Within r2SCAN, Cd2Mn3O8 (C2/m) is found to have an atomic volume of 11 Å^3/atom. When Cd2Mn3O8 (C2/m) is measured, the volume is 11.22 Å³/atom (diffraction).
GaTa3O9 (Pmc2_1) was studied in r2SCAN, where its ρ equals 8.00 g/cm³, its energy relative to competing phases equals 99 meV atom⁻¹ and its cohesion energy equals 6.83 eV atom⁻¹.
MgB2O4 (C2/c) was studied in HSE06, where its κph at 300 K along the most thermally conductive direction, from the BTE at the HSE06 level equals 28.31 W m⁻¹ K⁻¹.
Within r2SCAN+U, AuCrO4 (P-1) is found to have a ρ of 7.56 g/cm³ and an energy relative to competing phases of 143 meV atom⁻¹.
Nd2MgSnO6 (P2_1/c) was studied in HSE06 (remark: 4f levels left out), where its calculated Eg equals 5.9 eV.
Within r2SCAN with independent particles and HSE06's gap, at long wavelengths, ordered Hf0.25Ti0.75O2 (P2/c) is found to have a long-wavelength birefringence in the independent-particle approximation of 0.130 and a n(0) (IPA) of 2.30.
Within r2SCAN, Ta3Mo (Cmmm) is found to have a formation energy of -0.1 eV atom⁻¹.
Within r2SCAN, Sc4AsSe3 (Pm-3m) is found to have a bulk modulus of 90 GPa.
Within Meep, on r2SCAN with the gap of HSE06, huntite-type SmGa3(BO3)4 is found to have a wire grid polarizer contrast ratio at 193 nm of -0.1 dB and an optical transmission through the wire-grid polarizer (WGP) at 193 nm of 96 %.
SrZrP2 (R-3m) was studied in Boltzmann equation in r2SCAN, where its Wigner coherence term as a fraction of the total lattice thermal conductivity at 300 K (r2SCAN, Boltzmann transport) equals 1.00 % and its r2SCAN Boltzmann-equation mean phonon linewidth relative to frequency at 300 K equals 0.90 %.
Pm5Ag3 (I4/mcm) was studied in r2SCAN (remark: 4f moments left out; the magnetic order is undecided), where its magnetic moment equals 0.2 μB per atom.
Within r2SCAN, YBO3 (Cmcm) is found to have a bulk modulus of 176 GPa. In the lab, YBO3 (monoclinic pseudo-vaterite, C2/c) shows a bulk modulus of 164 GPa (high-pressure powder XRD).